DFT results

- Cr2O3 (space group R-3c): HSEsol isotropic shear modulus 129 GPa, Young's modulus (isotropic average) 330 GPa, Poisson's ratio (polycrystalline average) 0.284, elastic modulus C11 399 GPa, elastic modulus C12 169 GPa, elastic modulus C13 192 GPa; vs measured: shear modulus = 123.2 GPa (eskolaite, single crystal, 298 K, isotropic average), Young's modulus = 276 GPa (possibly elevated), Poisson's ratio = 0.276 (α-Al2O3 type (trigonal), single crystal, 293 K, Hill average, ultrasonic pulse), C11 = 374 GPa (eskolaite, 298 K), C12 = 148 GPa (eskolaite, 298 K), C13 = 175 GPa (eskolaite, 298 K)
- tetragonal scheelite BiVO4 (space group I41/a), on the r2SCAN structure: PBEsol-1/2 calculated direct gap E_g^dir 3.26 eV
- Tl2Hg3S4 (space group C2/c): LAK mean atomic volume 30 Å^3/atom; vs measured: volume = 25.07 Å³/atom (293 K, diffraction)
- In2BP3O12 (space group P63/m): AM05 mean atomic volume 13 Å^3/atom; vs measured: volume = 12.42 Å³/atom (293 K, diffraction)
- Na2CdGe2S6 (space group Cc): HSE06 formation energy from the elements -0.8 eV/atom
- Na3VB6O13 (space group P212121): HSEsol a-axis length 7.631 Å, b lattice parameter 10.154 Å, unit cell dimension c 12.493 Å; vs measured: a = 7.736, b = 10.188, c = 12.57 Å (273 K, diffraction, on the paper's own axes)
- EuCd2P2 (space group P-3m1): r2SCAN a-axis length 4.335 Å, unit cell dimension c 7.112 Å; vs measured: a = 4.324, c = 7.179 Å (powder X-ray diffraction)
- Ag: r²SCAN+D3 isotropic shear modulus 33.0 GPa, Young's modulus (isotropic average) 90.4 GPa, Poisson's ratio (polycrystalline average) 0.367, elastic modulus C11 136 GPa, elastic modulus C12 102 GPa, elastic modulus C13 102 GPa; vs measured: shear modulus = 30 GPa (fcc), Young's modulus = 82.7 GPa (293 K, isotropic aggregate), Poisson's ratio = 0.37 (fcc, 298 K), C11 = 124 GPa (single crystal, 300 K), C12 = 89.7 GPa (fcc, single crystal, 298 K)
- O3-LiCoO2: PBEsol calculated bandgap 1.0 eV
- rock-salt LaP (space group Fm-3m): optB88-vdW formation energy from the elements -1.7 eV/atom; vs measured: formation enthalpy = -72.2 kcal/mol (NaCl type)
- Heusler Ni2VSn: PBE m_spin(V) 1.14 μB
- Bi2Ge3O9 (space group P63/m): r²SCAN0 elastic modulus C33 75.9 GPa, elastic modulus C44 30.9 GPa, elastic modulus C66 50.6 GPa